At the SevenNet-l3i5 (machine-learned potential) level, MgCuAl4O8 (F-43m) shows a wavenumber of the lowest-lying optical phonon at the Brillouin zone centre (negative if imaginary) of 146.8 cm⁻¹.
According to PET-OMat-S (machine-learned potential), Li2Pb (Fd-3m) has a VRH shear modulus G of 9.45 GPa, a Hill-averaged Young's modulus of 25.25 GPa, a C11 of 36.73 GPa, a C12 of 20.25 GPa and a C44 of 10.35 GPa.
According to DFT (PBE), rhombohedral Zn5SSe2Te2 (R3m) has a V/N of 25 Å³/atom.
According to PET-OMat-S (machine-learned potential), Ta5MoC3N3 (P3m1) has a V/N of 11 Å³/atom.
At the revTPSS level, orthorhombic Hf2ZrTi2N5 (Imm2) (+3% biaxial strain in (001), no Poisson relaxation) shows a D(E) averaged from about 0.2 eV below to about 0.2 eV above EF of 0.382 states/eV per atom.
At the DFT (PBE) level, monoclinic HfTi3O8 (Cm) (P = 10 GPa) shows a longest Hf bond length in the first coordination shell of 2.371 angstrom and a volumetric change of -6.183 %.
According to DFT (PBE), SrCaCu2O4 (I4/mmm) (-0.5% biaxial strain in the (001) plane) has a D(E) averaged from about 0.2 eV below to about 0.2 eV above EF of 0.187 states/eV per atom and an elastic strain energy of 1.064 meV/atom.
At the DFT (LDA) level, a 2D sheet of Sn3BiSb5Te12 shows an IP of 5.2 eV.
At the DFT (PBEsol) level, orthorhombic Ge7Si (Pmm2) (+3% biaxial strain in (100), no Poisson relaxation) shows a calculated VBM–CBM gap of 0.0 eV.
According to DFT (PBE), a 2D sheet of Hg6Si2O7 (uniaxial strain of +1.2% parallel to the shortest primitive vector) has a resulting in-plane strain in the transverse direction of -0.452 %.
According to Stillinger-Weber (force field), rhombohedral Cd5S3Se2 (R3m) (ε_biax = -1.5% in the (11-20) plane) has a V/N of 25 Å³/atom.
At the DFT (PBE) level, a 2D sheet of HgZnCl4 (uniaxially strained in-plane by +0.75%, normal to a shortest lattice vector) shows a lattice parameter along the a axis of 3.797 angstrom, a b of 6.600 angstrom, an average nearest-neighbour interatomic distance of 2.521 angstrom, a geometric thickness (center to center of the outermost atoms) of 2.885 angstrom, a shortest Zn nearest-neighbour distance of 2.446 angstrom and a longest Zn bond length in the first coordination shell of 2.559 angstrom.
At the PW91 level, Cs2InSbBrCl5 (I4mm) (remark: doubtful: it includes the strain energy of another functional's geometry) shows a ΔHf of -1.4 eV per atom.
At the MACE-MPA-0 (machine-learned potential) level, CdZn3Se4 (P-43m) (+0.8% biaxial strain in the (001) plane) shows an elastic strain energy of 0.540 meV/atom and a ⟨σ∥⟩ (tension positive) of 0.423 GPa.
At the DFT (PBEsol) level, monoclinic TaNbO5 (P2_1/m) (under uniaxial strain of -3.6% in the [010] direction, other dimensions fixed) shows an average nearest-neighbour interatomic distance of 1.864 angstrom, a shortest Ta nearest-neighbour distance of 1.853 angstrom and a longest Ta bond length in the first coordination shell of 2.191 angstrom.
At the PET-MAD-S 1.6 (machine-learned potential) level, In2AlP2Sb (I-4m2) shows a wavenumber of the lowest-lying optical phonon at the Brillouin zone centre (negative if imaginary) of 46.99 cm⁻¹.
According to DFT (LDA), rhombohedral ScBi2SbTe6 (R3m) has a V/N of 32 Å³/atom.
According to DFT (PBE), rhombohedral CoCO3 (R-3c) (-1.5% [0001] uniaxial strain) (remark: without LO-TO splitting) has a highest Γ-point phonon frequency of 1337 cm⁻¹.
At the DFT (r2SCAN) level, monoclinic BaSb2Co2O7 (C2) shows a maximum local spin moment of 2.850 μ_B.
At the PW91 level, rhombohedral Al4Se3 (R-3m) (remark: doubtful: it includes the strain energy of another functional's geometry) shows a ΔHf of -0.4 eV per atom.
At the DFT (r2SCAN) level, hexagonal WMo3N4 (P6_3mc) shows a D(E) averaged from about 0.4 eV below to about 0.4 eV above EF of 0.381 states/eV per atom.
According to WC, monoclinic In4S3Se3 (P2/m) has a calculated VBM–CBM gap of 0.0 eV.
According to DFT (PBE), tetragonal BaCuCoAs2 (I-4m2) (ε_biax = -3% in the (001) plane) has a V/N of 20 Å³/atom.
Experimentally, MnO2 (P42/mnm) has a volume of 9.26 Å³/atom (diffraction). At the PET-OMat-S (machine-learned potential) level, spinel MnO2 shows a V/N of 12 Å³/atom.